First-principles data

Th5Si3N (P63/mcm, no. 193) by r²SCAN -> density 9.76 g/cm³, energy above competing phases 28 meV/atom, cohesive energy 6.28 eV/atom, states at Fermi level 0.59 per eV per atom
CaCo2Ni3 (P6/mmm, no. 191) by r²SCAN -> volume 13.8 Å³ per atom
CrMoO4 (I41md, no. 109) by r²SCAN -> volume 10.6 Å³ per atom
Fe6ZnGa (Fm-3m, no. 225), double counting: fixed, kelvin: 600 by PBEsol+DMFT at 600 K with a fixed double counting, paramagnetic -> paramagnet's gap by DMFT 0.0 eV, paramagnet's largest lasting local moment along one axis by DMFT 1.8 μB, largest instantaneous local moment along one axis by DMFT 2.33 μB
CaMgPH (P4/nmm, no. 129) by GGA-PBE -> energy of formation -0.77 eV per atom
LiMnNiSi (F-43m, no. 216), double counting: fixed, kelvin: 600 by PBEsol+DMFT at 600 K with a fixed double counting -> magnetic ions' share of the states at the poorer edge of the gap by DMFT, taken as 0 if there is no gap or a wide band sets it 0.0 %
Mn2ScSbO6 (P21/c), transition: Néel by r2SCAN+rVV10 fit to orders -> Curie-Weiss temperature by the fit to orders -130 K, magnon bandwidth by the fit to orders 9 meV, magnon speed by the fit to orders 3.2 km/s
LiMnRuCl6 (C2, no. 5) by r2SCAN+U+rVV10 (remark: the magnetic order is undecided) -> net moment 0.00 μB per atom
Ca2BeSi3 (P6/mmm, no. 191) by r²SCAN -> volume 19.6 Å³ per atom
CsPbBr3 (C2/c, no. 15) by HSEsol -> volume 39.6 Å³ per atom [lab value: CsPbBr3 (Pnma): volume 39.66 Å³/atom (293 K, diffraction)]
RaBaTh2O6 (Imm2, no. 44) by HSE -> calculated least direct gap 4.99 eV, density 8.29 g/cm³, energy above competing phases 10 meV/atom
ScZrNiC3 (P4/nmm, no. 129) by r²SCAN -> energy of formation -0.57 eV per atom
ScNi (Pm-3m, no. 221) by GGA-PBE -> shear modulus 46 GPa, Young's modulus 122 GPa
Lu3B2C3 (Cmcm, no. 63) by r²SCAN -> volume 12.7 Å³ per atom
Li5OCl3 (P4/mmm, no. 123) by r²SCAN -> density 2.06 g/cm³, energy above competing phases 14 meV/atom, cohesive energy 3.65 eV/atom
CsAg2Te2 (I4/mmm) by r2SCAN+rVV10 -> energy of formation -0.51 eV per atom